## zincblende SiGe in #216, ε_biax = -2.25% in the (001) plane, all other strains zero
PBEsol results
lowest optical phonon frequency at Γ (imaginary shown as negative): 427.6 cm-1

## In2Ga5P7 in R3m
PBEsol results
atomic volume: 21.6 A^3/atom

## In2Ga2AlN5 in #166
PBEsol results
density: 7.411 g/cc
⟨dNN⟩: 2.151 Å
unit-cell edge length a: 3.082 Å
lattice parameter c: 38.08 Å
average nearest-neighbor distance at the 6-coordinate In site: 2.285 Å

## TiHf2Si6 in #21
PBEsol results
density of electronic states g(E) within roughly 0.2 eV on either side of the Fermi level: 0.382 states/eV per atom

## Mo2S3Se in #156
HSE06 results
calculated bandgap energy: 1.26 eV
observed: Mo2S3Se (alloy, P63/mmc): optical gap = 1.79 eV (1 layer, photoluminescence)

## BaSrHfTiO6 in #216
HSE06 results
calculated min. direct gap: 3.974 eV

## Ba3MgNb2O9 in #164, at 2.5 GPa
WC results
calculated min. direct gap: 3.067 eV

## SnSb2Te4 in #166, (0001) plane strained biaxially by -1.6%
LDA results
remark: doubtful: the gap is so narrow that the bands may be crossed or inverted
calculated bandgap energy: 0.13 eV